First-principles data

| Compound | Space group | Case | observed | Method | Remark | Heat of formation [eV/atom] |
|---|---|---|---|---|---|---|
| Pb2SSe | R-3m | - | - | DFT (r2SCAN) | doubtful: it includes the strain energy of another functional's geometry | -0.7 |
| InGaSSe | R3m, No. 160 | - | - | PBE+D4 | doubtful: it includes the strain energy of another functional's geometry | -0.6 |
| AlN (aluminum nitride) | P-6m2, No. 187 | - | AlN (hexagonal, P63mc): formation enthalpy = -318 kJ/mol (298 K) | rVV10 | - | -1.1 |
| baddeleyite-type hafnia | - | - | formation enthalpy = -1113 kJ/mol (monoclinic, 298 K) | DFT (PBE) | - | -3.6 |
| ZrSSe | P3m1 | - | - | rSCAN | doubtful: it includes the strain energy of another functional's geometry | -1.7 |
| MgCdAl3InS8 | R3m, No. 160 | - | - | DFT (PBE) | - | -1.0 |
| In2TeSe | - | 2D sheet | - | LAK | doubtful: it includes the strain energy of another functional's geometry | -0.6 |
| HfZr7N8 | C2/m, No. 12 | - | - | DFT (r2SCAN) | - | -1.9 |
| 2H-SiC | P63mc | - | SiC (phase not stated): formation enthalpy = -15 kcal/mol, or -0.325 eV/atom (298 K) | DFT (r2SCAN) | doubtful: it includes the strain energy of another functional's geometry | -0.4 |
| ZrTa3C4 | Pm-3m, No. 221 | - | - | DFT-LDA | doubtful: it includes the strain energy of another functional's geometry | -0.8 |
| PtCu | R-3m, No. 166 | - | - | DFT-LDA | - | -0.1 |
| Ga2Al2NAs2P | Cm, No. 8 | - | - | RPBE | doubtful: it includes the strain energy of another functional's geometry | -0.4 |
| TaW2Mo3 | Cmm2, No. 35 | - | - | MACE-MPA-0 (machine-learned potential) | - | 0.0 |
| FeB-type titanium monosilicide | Pnma, No. 62 | - | formation enthalpy = -159 kJ/mol | WC | doubtful: it includes the strain energy of another functional's geometry | -0.8 |
| LiBiBa6N2 | P-6m2, No. 187 | - | - | PBEsol+D3(BJ) | doubtful: it includes the strain energy of another functional's geometry | -0.6 |
| Zr2InC MAX phase | P6_3/mmc, No. 194 | - | - | DFT (r2SCAN) | doubtful: it includes the strain energy of another functional's geometry | -0.9 |
| SnGe2S4O2 | P1, No. 1 | - | - | DFT (PBE) | - | -0.6 |
| Sb4S3Se3 | Pmc21 | - | - | PBE+D3(BJ) | - | -0.3 |
| Na2CdSnSe4 | C2/m, No. 12 | - | - | DFT (PBEsol) | - | -0.7 |
| W4SeTe7 | Cm, No. 8 | - | - | r²SCAN+rVV10 | doubtful: it includes the strain energy of another functional's geometry | -0.1 |
| CoRhCu2Al8 | P422 | - | - | DFT (PBE) | doubtful: it includes the strain energy of another functional's geometry | -0.3 |
| Sn5GeSi2 | I-42m, No. 121 | - | - | DFT (PBEsol) | - | 0.1 |
| C40 tungsten disilicide | - | - | WSi2 (MoSi2-type, C11b, I4/mmm): formation enthalpy = -92 kJ/mol (298 K) | DFT (PBE) | - | -0.3 |
| FeCoPtNi | Pmmm, No. 47 | - | - | PET-OMat-S (machine-learned potential) | - | -0.2 |
| MnTiSe3 | R3m, No. 160 | 2D sheet, 1 monolayer | - | DFT-LDA | not the ground state; doubtful: it includes the strain energy of another functional's geometry | -0.7 |
| Sn2CGe | R3m | - | - | DFT (PBEsol) | - | 0.6 |
| Y2Sc3AlN6 | Pmmm, No. 47 | - | - | DFT (PBE) | - | -1.6 |
| PtGa | P213 | - | formation enthalpy = -114.6 kJ/mol, or -0.5939 eV/atom (298 K, direct synthesis calorimetry) | DFT-LDA | doubtful: it includes the strain energy of another functional's geometry | -0.6 |
| chalcostibite copper antimony disulfide | - | - | formation enthalpy = -119 kJ/mol (298 K, EMF) | r²SCAN+D3(BJ) | doubtful: it includes the strain energy of another functional's geometry | -0.4 |
| Mg3SbAs | Cmme | - | - | SCAN | - | -0.4 |
| SrPt3O4 | Pm-3n, No. 223 | - | - | MACE-MPA-0 (machine-learned potential) | - | -1.1 |
| CoPtSi4 | R-3m, No. 166 | - | - | MACE-MPA-0 (machine-learned potential) | - | -0.5 |